DFT results

Within HSE, Cu2CdSiSe2Te2 [C2] (lattice parameters set to Cu2CdSiS2Te2 values) is found to have a calculated smallest direct gap of 1.623 eV and a median optical transition energy of 5.097 eV.
Sr3B2O6 [R-3c] was studied in DD-r2SCANH, where its calculated smallest direct gap equals 7.947 eV.
Ba3Ti2O7 [Imm2] (biaxial ε∥ = -3%, (010) plane) was studied in r2SCANh, where its calculated smallest direct gap equals 3.268 eV.
Pb3SnTe4 [C2/m] was studied in vdW-DF-C09, where its calculated smallest direct gap equals 0.593 eV.
Within sX-LDA, mercury sulfide (HgS) [R3m] is found to have a calculated smallest direct gap of 0.228 eV. Experiment gives HgS (P3221) a band gap of 2.0 eV.
Within HSE06+D3, C5H13Cl3N2Zn [P21] is found to have a calculated smallest direct gap of 6.696 eV and a hole effective mass mh* harmonically averaged over directions of 3.580 m0.
Within HSE, SnPtS4 [C2/m] is found to have a calculated smallest direct gap of 2.394 eV.
Within WC, Rb4Mg2SnSi [Amm2] (remark: doubtful: the gap is so narrow that the bands may be crossed or inverted) is found to have a calculated smallest direct gap of 0.308 eV.
Al3GaN4 [Pm-3m] was studied in HSE, where its calculated smallest direct gap equals 3.517 eV and its median optical transition energy equals 10.71 eV. As measured, Al0.75Ga0.25N (alloy, wurtzite, P63mc) has a band gap of 5.25 eV (film, 300 K, deep-UV photoluminescence).
Within HSE, CaAg2GeS4 [I-42m] (-1% strain applied along the [001] axis) is found to have a calculated smallest direct gap of 1.763 eV, an elastic strain energy of 0.389 meV/atom and a tension-positive uniaxial stress of -0.531 GPa.
Within SCAN0, Zn3HgSe4 [Cm] is found to have a calculated smallest direct gap of 2.334 eV.
Within r2SCANh, C3H9ClPb [P21/m] is found to have a calculated smallest direct gap of 5.008 eV.
Cs3BiAs6Se12 [P-3] was studied in r²SCAN, where its calculated smallest direct gap equals 1.974 eV.
H6InGaN2F6 [Cm] (biaxial ε∥ = +1%, (001) plane) was studied in HSE06@PBE, where its calculated smallest direct gap equals 6.766 eV.
Mg3Se2S [Pm] was studied in HSE, where its calculated smallest direct gap equals 3.835 eV.
Zr2SnS6 [P-3m1] was studied in CAM-B3LYP, where its calculated smallest direct gap equals 5.285 eV.
Within rVV10, C3S8 [P-1] (at 3 GPa) is found to have a calculated smallest direct gap of 1.347 eV.
SrPdF6 [R-3] was studied in HSE, where its calculated smallest direct gap equals 4.633 eV, its G_Hill equals 10.45 GPa, its E_VRH equals 22.51 GPa, its C11 equals 19.65 GPa, its C12 equals -5.46 GPa and its C13 equals 8.86 GPa.
TlInCl6 [C2] (biaxial ε∥ = -1.2%, (001) plane) was studied in HSE06+D3, where its calculated smallest direct gap equals 3.915 eV, its elastic strain energy equals 1.396 meV/atom and its half-trace of the in-plane stress tensor (compression negative) equals -0.649 GPa.
Within MN15, tetragonal perovskite barium titanate (shear strain of +5.4% between the [100] and [001] directions) is found to have a calculated smallest direct gap of 5.633 eV and a median optical transition energy of 10.81 eV. Experiment gives unstrained BaTiO3 (tetragonal, P4mm) a smallest direct gap of 3.05 eV (single crystal, 298 K, from k^2 extrapolation, optical absorption edge).
xenon (Xe) [P63/mmc] was studied in DD-PBE0, where its calculated smallest direct gap equals 10.12 eV. When Xe (solid, Fm-3m) is measured, the band gap is 9.27 eV.
Within HSE06+D3, C3H12GaN [R3m] is found to have a calculated smallest direct gap of 6.998 eV.
CsKSnF6 [P312] was studied in HSE, where its calculated smallest direct gap equals 7.781 eV.
KInCl3 [R-3] was studied in HSE, where its calculated smallest direct gap equals 3.397 eV.